Computed values

According to DFT (PBE), Ga$_3$AlN$_4$ [P3m1] (remark: without LO-TO splitting) has a highest-frequency Γ mode without LO–TO splitting of 740 cm-1.
According to HSEsol, Sc2InGaO6 [P-6m2] (at 6 GPa) has a computed lowest direct bandgap of 4.401 eV.
According to MACE-MPA-0 (machine-learned potential), SrCaTi$_2$O$_6$ [P4mm] (ε$_{biax}$ = +2.4% in the (001) plane) has an average volume per atom of 12.4 Å³ per atom.
Measurements on Li2AgSn (F-43m) at ambient pressure find a = 6.552 Å (diffraction). At the DFT (PBEsol) level, Li2AgSn [F-43m] (at 10 GPa) shows a cell parameter a of 6.209 Å, a density ρ of 6.673 g/cm3, an average nearest-neighbor distance of 2.688 Å, a distance from silver to the closest atom in its first coordination shell of 2.688 Å, a d$_{max}$ from Ag to its first coordination shell of 2.688 Å and a (V − V$_0$)/V$_0$ of -12.44 %.
According to PET-OMat-S (machine-learned potential), SnPb$_3$Te$_4$ [R3m] has a lowest optical-branch frequency at the BZ center (negative for an imaginary mode) of 22.66 cm-1.
At the MACE-MPA-0 (machine-learned potential) level, Mg₂CeCu₉ [P6₃/mmc] (ε_biax = -3% in the (112̄0) plane) shows an average volume per atom of 14.5 Å³ per atom.
According to PET-OMat-S+D3(BJ) (machine-learned potential), NaCuH$_2$S$_2$ [Pccm] (ε$_{biax}$ = -1% in the (010) plane) (remark: doubtful: it relaxed to a cell whose proportions differ from the given one's by over 8%) has an average volume per atom of 15.1 Å³ per atom.
According to DFT (PBEsol), FeNbO$_4$ [Cmmm] (remark: not the ground state; doubtful) has an electronic DOS in a window of about ±0.2 eV centered on the Fermi energy of 0.283 states/eV per atom and a spin polarization near E$_F$ of -27.41 %.
According to SevenNet-0 (machine-learned potential), CdHg$_2$ZnTe$_4$ [Pmm2] has a polycrystalline shear modulus in the Voigt-Reuss-Hill approximation of 10.73 GPa and a Young's modulus (Voigt–Reuss–Hill average) of 29.32 GPa.
Experimentally, LaLuO3 (Pnma) has an optical gap of 5.6 eV (at an unstated temperature, on a single crystal). At the HSE06 hybrid DFT level, LaLuO3 [P3m1] (+1.6% biaxial strain in the (0001) plane, other dimensions held) shows a computed lowest direct bandgap of 6.022 eV.
At the MACE-MPA-0 (machine-learned potential) level, Ga$_3$AsSb$_2$ [Imm2] (applied [010]–[001] shear of +5.4%) shows a strain energy per atom of 9.471 meV atom⁻¹ and a shearing stress of 2.019 GPa.
At the r2SCAN+rVV10 level, In$_2$CoF$_4$ [I4/mmm] (remark: doubtful: it includes the strain energy of another functional's geometry) shows a heat of formation of -1.90 eV per atom.
According to PET-OMat-S (machine-learned potential), Zr$_2$WMo$_3$N$_6$ [P3m1] has a polycrystalline shear modulus in the Voigt-Reuss-Hill approximation of 192.5 GPa, a Young's modulus (Voigt–Reuss–Hill average) of 473.8 GPa, a C$_{11}$ of 469.0 GPa, a C$_{12}$ of 155.3 GPa, a C$_{13}$ of 194.1 GPa and a C$_{33}$ of 661.1 GPa.
At the MACE-MPA-0+D3(BJ) (machine-learned potential) level, Zn$_4$TeSe$_3$ [R3m] (remark: without LO-TO splitting) shows a highest-frequency Γ mode without LO–TO splitting of 237 cm-1.
At the GFN1-xTB (tight binding) level, TiMo2SnSe8 [C2/m] (-1% uniaxial strain along [001]) (remark: doubtful: it relaxed to a cell whose proportions differ from the given one's by over 8%) shows an electronic DOS in a window of about ±0.4 eV centered on the Fermi energy of 0.839 states/eV per atom, a strain energy per atom of 0.262 meV atom⁻¹ and a uniaxial stress σ (positive in tension) of -0.434 GPa.
According to DFT (PBE), SnSiO$_4$ [I$\bar{4}$] has an average volume per atom of 18.5 Å³ per atom.